DFT results

At the DFT-PBEsol level, cubic perovskite CaMoO₃ (Pm3̄m, #221) (6 GPa) shows a mean atomic volume of 12 Å3/atom. As measured, CaMoO3 (Pnma) at ambient pressure has a volume of 11.84 Å³/atom (diffraction).

According to optB88-vdW, cubic ZrAl₃ has a mean atomic volume of 18 Å3/atom. As measured, ZrAl3 (I4/mmm) has a volume of 17.26 Å³/atom (diffraction).

According to SevenNet-l3i5 (machine-learned potential), CrMoN₂ (Cc, #9) has a mean atomic volume of 9 Å3/atom.

According to MACE-MPA-0 (machine-learned potential), SnZnO₂ (R3m, #160) has a mean atomic volume of 17 Å3/atom.